{"compound": "hafnium dioxide", "space_group": "Pbca", "system": "+0.8% biaxial strain parallel to (001)", "method": "SevenNet-0 (machine-learned potential)", "average volume per atom [Å^3/atom]": 12, "observed": "unstrained HfO2 (Pbca): volume 11.04 Å³/atom (diffraction)"}
{"compound": "LiInPCl", "space_group": "P2/m", "system": "at 3 GPa", "method": "r2SCAN+D3(BJ)", "average volume per atom [Å^3/atom]": 19}
{"compound": "AlBN2", "space_group": "Cm", "system": "-1.6% biaxial strain parallel to (100)", "method": "PBEsol", "average volume per atom [Å^3/atom]": 9}
{"compound": "BaSrTiPbO6", "space_group": "F-43m", "method": "MACE-MPA-0 (machine-learned potential)", "average volume per atom [Å^3/atom]": 14}
{"compound": "GeSi5N8", "space_group": "F-43m", "method": "PBEsol", "average volume per atom [Å^3/atom]": 9}
{"compound": "TaMnNiAl", "space_group": "F-43m", "method": "PBE", "average volume per atom [Å^3/atom]": 13}
{"compound": "Sc2MnS4", "space_group": "Fd-3m", "system": "under uniaxial strain of +0.8% in the [001] direction", "method": "PBE", "average volume per atom [Å^3/atom]": 21, "observed": "unstrained Sc2MnS4 (Fd-3m): volume 21.30 Å³/atom (diffraction)"}
{"compound": "Sr3ZrRuO7", "space_group": "I4mm", "method": "SevenNet-l3i5 (machine-learned potential)", "average volume per atom [Å^3/atom]": 15}
{"compound": "ZnO", "space_group": "F-43m", "method": "PBE", "average volume per atom [Å^3/atom]": 12, "observed": "ZnO (P63mc): volume 11.80 Å³/atom (diffraction)"}
{"compound": "Cu3Au-type VPt3", "system": "-0.5% biaxial strain parallel to (111)", "method": "MEAM (force field)", "average volume per atom [Å^3/atom]": 14, "observed": "unstrained VPt3 (Pm-3m): volume 14.49 Å³/atom (diffraction)"}
{"compound": "ThRh", "space_group": "Cmcm", "method": "AM05", "average volume per atom [Å^3/atom]": 22}
{"compound": "Pb2HfSnO6", "space_group": "P4/mmm", "system": "pressurized to 5 GPa", "method": "PBEsol", "average volume per atom [Å^3/atom]": 13}